Simulation summary

Task: estimate the hybrid DFT (HSE06) result for hexagonal CsRbY2Se4 (space group P-6m2).
Answer: calculated minimum direct band gap 3.607 eV

Q: What does DFT (r2SCAN) give for a (100) slab of tetragonal BeZn3S4 (space group I-42m) (5.2 Å thick layer)?
A: The calculated minimum direct band gap is 1.283 eV.

Q: What does HSEsol give for a (010) slab of monoclinic Mg3HfTi2N6 (space group C2/m) (4.6 Å thick layer)?
A: The calculated minimum direct band gap is 1.218 eV.

Task: estimate the hybrid DFT (HSE06) result for a (110) slab of cubic SrCaSn (space group F-43m) (8.2 Å thick layer).
Answer: calculated minimum direct band gap 0.592 eV

Task: estimate the HSE12 result for a free-standing 2D crystal of monoclinic BiAs3S6 (space group P2_1/m) (layer number N = 1).
Answer: calculated minimum direct band gap 1.813 eV

When bulk CuNbO3 (C2/m) is measured, the smallest direct gap is 2.09 eV (powder, diffuse reflectance).
Q: What does HISS give for a (010) slab of triclinic CuNbO3 (space group P-1) (13.5 Å thick layer)?
A: The calculated minimum direct band gap is 2.835 eV.

Q: What does optB88-vdW give for a (010) slab of orthorhombic Ti2N2S (space group Cmc2_1) (8.9 Å thick layer)?
A: The calculated minimum direct band gap is 1.590 eV.

Task: estimate the HISS+SOC result for the (010) surface of MgTe2 (space group Pnnm) (10.6 Å film).
Answer: calculated minimum direct band gap 1.645 eV

Task: estimate the hybrid DFT (HSE06) result for a (100) slab of tetragonal Cd2Zn3S4Se (space group I-4m2) (3.9 Å thick layer).
Answer: calculated minimum direct band gap 3.282 eV

Q: What does HISS give for Sn5S6 (space group C2/m)?
A: The calculated minimum direct band gap is 1.255 eV.

Experimentally, bulk MgTe (F-43m) has a band gap of 3.5 eV (quoted in the Experimental column of Table 1).
Task: estimate the hybrid DFT (HSE06) result for a (010) slab of orthorhombic MgTe (space group Pmmn) (14.0 Å thick layer).
Answer: calculated minimum direct band gap 3.217 eV

Task: estimate the TASK result for a (11-20) slab of trigonal PbSn2S3 (space group P-3m1) (8.2 Å thick layer).
Answer: calculated minimum direct band gap 1.760 eV

Q: What does HSE12 give for the (10-10) surface of MgCd3Zn2S6 (space group P31m) (17.9 Å film)?
A: The calculated minimum direct band gap is 3.318 eV.

Q: What does hybrid DFT (HSE06) give for trigonal RaCoO6At (space group P312)?
A: The calculated minimum direct band gap is 2.915 eV.

Task: estimate the mTASK result for the (001) surface of SnF3 (space group Fm-3m) (13.0 Å film).
Answer: calculated minimum direct band gap 4.839 eV

Q: What does DFT (r2SCAN) give for orthorhombic TlPS3 (space group Immm)?
A: The calculated minimum direct band gap is 2.022 eV.